Simulation summary

akimotoite (MgO3Si), (11-20) plane strained biaxially by +3% by HSE06 -> cell volume per atom 9.1 A^3/atom; vs experiment: unstrained MgO3Si (R-3): volume 8.75 Å³/atom (diffraction)
HfZr2S4Se2 (P-3m1) by HSEsol -> absorption edge at α = 10 μm⁻¹ 2.117 eV, reflectivity at 589 nm 37.07 %, index of refraction n for 589 nm light 4.064, k (589 nm) 0.432, index of refraction n for 193 nm light 2.469, k (193 nm) 1.845
C7Ge8Si (P3m1) by rev-vdW-DF2 -> formation enthalpy 0.56 eV atom⁻¹
CsF6LiZr (P312) by HSE06 (remark: doubtful) -> m_e* 1.25 m_0
chalcopyrite AgAlTe2 by r2SCAN -> cell volume per atom 30.7 A^3/atom; vs experiment: volume 29.31 Å³/atom (diffraction)
Cs2KGaF6 (Fm-3m), +1% uniaxial strain along [001] by PBEsol -> calculated smallest valence-to-conduction band gap at the same k-point 6.270 eV
GeIr8 (I4/mmm), (110) plane strained biaxially by +2% by PBEsol -> cell volume per atom 14.4 A^3/atom
C4H4N8O2 (P21/c), under 3 GPa pressure by rVV10 -> lowest q = 0 optical phonon frequency ν_opt (minus sign if imaginary) 65.96 cm^-1
AuCo6In4Pd (P3m1) by vdW-DF2 (remark: doubtful: it includes the strain energy of another functional's geometry) -> formation enthalpy 0.30 eV atom⁻¹
Ag2GaLa4Pb (R-3m) by r2SCAN -> density 7.556 g/cm³, ⟨d_NN⟩ 3.252 Å, cell parameter a 5.458 Å, unit-cell edge length c 26.79 Å, avg. NN distance at the Pb site (14 neighbors) 3.596 Å
CdHgSeTe (P3m1), +1.2% uniaxial strain parallel to [1-100] by WC -> calculated band gap E_g 0.00 eV
AgMnS4Ti (Imma) by r2SCAN -> formation enthalpy -1.02 eV atom⁻¹
NiSc3Zn2 (P-3m1), under 6 GPa pressure by PBEsol -> cell volume per atom 16.1 A^3/atom
BiCsInK (R3m), under 2 GPa pressure by r2SCAN -> m_e* 0.38 m_0
CrTa11 (Cmmm) by PBEsol -> density of states within about 0.4 eV of the Fermi energy 1.253 states/eV per atom
ClI5NaNb (P1) by M05-2X -> calculated band gap E_g 3.66 eV